{"compound": "Sn3SiGe5C9", "space_group": "#157", "system": "+2% biaxial strain parallel to (0001)", "method": "DFT (PBEsol)", "electron band mass [mₑ]": 0.33}
{"compound": "AlCu", "space_group": "Pmmn", "method": "TPSS", "remark": "doubtful", "mean Fermi velocity ⟨v_F⟩ [10⁵ m/s]": 8.091}
{"compound": "ordered In0.25Al0.75As", "space_group": "#10", "system": "external pressure of 2.5 GPa", "method": "DFT (r2SCAN)", "average DOS within approximately ±0.2 eV of the Fermi level [states/eV per atom]": 0.210}
{"compound": "PbSnAs2", "space_group": "R3m", "method": "PBE+D3(BJ)", "a-axis lattice constant [angstrom]": 4.167, "lattice parameter c [angstrom]": 26.80, "crystallographic density D_x [g/cm^3]": 5.880, "mean nearest-neighbour distance [angstrom]": 2.664}
{"compound": "MgSnN2", "space_group": "#160", "method": "DFT (PBEsol)", "arithmetic mean of the Voigt and Reuss shear moduli [GPa]": 55.53, "Young's modulus (Voigt–Reuss–Hill average) [GPa]": 144.7, "single-crystal elastic constant C11 [GPa]": 228.2, "single-crystal elastic constant C12 [GPa]": 86.70, "single-crystal elastic constant C13 [GPa]": 60.29, "single-crystal elastic constant C33 [GPa]": 230.7}
{"compound": "MoSi3C4", "space_group": "#156", "method": "TPSS", "remark": "doubtful: it includes the strain energy of another functional's geometry", "formation energy [eV per atom]": 0.0}
{"compound": "Gd2CdO4", "space_group": "I4/mmm", "system": "at 4 GPa", "method": "SevenNet-0 (machine-learned potential)", "mean atomic volume [A^3/atom]": 14}
{"compound": "K2MnPI", "space_group": "#46", "system": "+2% biaxial strain parallel to (100)", "method": "DFT (PBE)", "remark": "not the ground state", "distance from P to its farthest first-shell neighbor [angstrom]": 2.370, "strain perpendicular to the (100) plane [%]": -1.212}
{"compound": "KFeHf2F11", "space_group": "#8", "method": "PBE+U", "a-axis lattice constant [angstrom]": 9.412, "b lattice parameter [angstrom]": 7.132, "lattice parameter c [angstrom]": 7.733, "β angle of the conventional unit cell [°]": 115.1}
{"compound": "Li2BiNbO6", "space_group": "R-3", "system": "+1% biaxial strain in the (0001) plane, other dimensions held", "method": "DFT (PBE)", "electron band mass [mₑ]": 0.75}
{"compound": "Ti2MnIr", "space_group": "#123", "method": "DFT (LDA)", "remark": "doubtful", "average DOS within approximately ±0.2 eV of the Fermi level [states/eV per atom]": 0.229, "mean Fermi velocity ⟨v_F⟩ [10⁵ m/s]": 4.082}
{"compound": "Li2TaNbO6", "space_group": "#146", "system": "R3-ordered, unlike-pair fraction 77%", "method": "MACE-MPA-0 (machine-learned potential)", "energy relative to the R3 ordering with 100% unlike pairs [meV atom⁻¹]": 47.62}
{"compound": "HgFeV3O10", "space_group": "#12", "method": "DFT (r2SCAN)", "largest on-site spin moment [Bohr magnetons]": 3.250}
{"compound": "ordered AlP0.5As0.5", "space_group": "#160", "method": "r2SCAN+D3(BJ)", "hole effective mass m_h* harmonically averaged over directions [mₑ]": 0.309}
{"compound": "ordered SnS0.5Se0.5", "space_group": "#166", "method": "HSE06@PBE", "remark": "doubtful: the step to a band edge, which was taken from another method's bands, may not hold here", "calculated bandgap energy [eV]": 0.0}
{"compound": "Pb3Ti2SnO9", "space_group": "P4mm", "system": "+2% biaxial strain in the (100) plane", "method": "DFT (PBEsol)", "mean atomic volume [A^3/atom]": 13}
{"compound": "MnB2", "space_group": "#191", "system": "at the lattice parameters of TiB2", "method": "MACE-MPA-0 (machine-learned potential)", "remark": "without LO-TO splitting", "maximum zone-center phonon frequency (no LO-TO splitting) [cm^-1]": 777}
{"compound": "Mg2Sn", "space_group": "#225", "system": "at the lattice parameters of Mg2Ge", "method": "DFT (PBE)", "arithmetic mean of the Voigt and Reuss shear moduli [GPa]": 33.88, "Young's modulus (Voigt–Reuss–Hill average) [GPa]": 89.42, "single-crystal elastic constant C11 [GPa]": 120.0, "single-crystal elastic constant C12 [GPa]": 63.92, "single-crystal elastic constant C44 [GPa]": 38.44, "Poisson's ratio from the Hill-averaged bulk and shear moduli": 0.320}
{"compound": "In3GaSe4", "space_group": "P3m1", "system": "-0.5% biaxial strain in the (11-20) plane", "method": "MACE-MPA-0+D3(BJ) (machine-learned potential)", "strain energy per atom [meV atom⁻¹]": 0.271, "average in-plane stress (tensile positive) [GPa]": -0.304}
{"compound": "o-HfO2", "space_group": "#29", "method": "DFT (PBEsol)", "arithmetic mean of the Voigt and Reuss shear moduli [GPa]": 118.9, "Young's modulus (Voigt–Reuss–Hill average) [GPa]": 304.3, "energy relative to the P21/c phase [meV atom⁻¹]": 21.43, "observed": "HfO2 (P21/c): shear modulus = 109.2 GPa (powder, sonic resonance at room temperature); HfO2 (phase not stated): Young's modulus = 220 GPa"}
{"compound": "ordered AlSe0.75S0.25", "space_group": "#156", "method": "PBE+D3(BJ)", "bulk modulus K [GPa]": 32}
{"compound": "AgCuCl2", "space_group": "R-3m", "system": "at 8 GPa", "method": "PBE+D3", "calculated bandgap energy [eV]": 0.2}
{"compound": "BeMg3Hg3S7", "space_group": "R3m", "system": "+1% biaxial strain in the (0001) plane", "method": "DFT (LDA)", "electron band mass [mₑ]": 0.12}
{"compound": "PbSnSe3", "system": "2D sheet, -1.2% in-plane uniaxial strain perpendicular to the shortest lattice vector", "method": "DFT (PBE)", "remark": "doubtful", "E_vac − E_F [eV]": 5.7}
{"compound": "TaW2MoS8", "space_group": "#187", "method": "GFN1-xTB (tight binding)", "single-crystal elastic constant C33 [GPa]": 88.81, "single-crystal elastic constant C44 [GPa]": 7.89, "Poisson's ratio from the Hill-averaged bulk and shear moduli": 0.294}
{"compound": "delta3-MoN", "system": "-1% uniaxial deformation along [1-100]", "method": "DFT (PBEsol)", "mean atomic volume [A^3/atom]": 10, "observed": "unstrained MoN (P63mc): volume = 10.01 Å³/atom (diffraction)"}
{"compound": "ordered Ta0.5Nb0.5C", "space_group": "#187", "system": "+0.8% biaxial strain parallel to (0001)", "method": "DFT (PBEsol)", "average DOS within approximately ±0.2 eV of the Fermi level [states/eV per atom]": 0.428, "mean Fermi velocity ⟨v_F⟩ [10⁵ m/s]": 6.298, "strain energy per atom [meV atom⁻¹]": 2.502, "average in-plane stress (tensile positive) [GPa]": 4.512}
{"compound": "Rb2PtC2", "space_group": "P-3m1", "method": "DFT (r2SCAN)", "remark": "without LO-TO splitting", "maximum zone-center phonon frequency (no LO-TO splitting) [cm^-1]": 1826, "observed": "highest zone-centre phonon = 1833 cm⁻¹ (powder, Raman)"}
{"compound": "Sr2FeVO6", "space_group": "#123", "method": "DFT (PBE)", "average DOS within approximately ±0.2 eV of the Fermi level [states/eV per atom]": 0.266, "spin polarization near the Fermi level [%]": -32.62, "largest on-site spin moment [Bohr magnetons]": 2.640}
{"compound": "CoAl2", "space_group": "#164", "method": "DFT (r2SCAN)", "remark": "without LO-TO splitting", "maximum zone-center phonon frequency (no LO-TO splitting) [cm^-1]": 358}
{"compound": "ScIn2GaO6", "space_group": "#146", "method": "DFT (r2SCAN)", "calculated bandgap energy [eV]": 3.0}
{"compound": "CoCu", "space_group": "P3m1", "system": "-0.75% biaxial strain in the (0001) plane", "method": "DFT (PBE)", "strain perpendicular to the (0001) plane [%]": 0.445}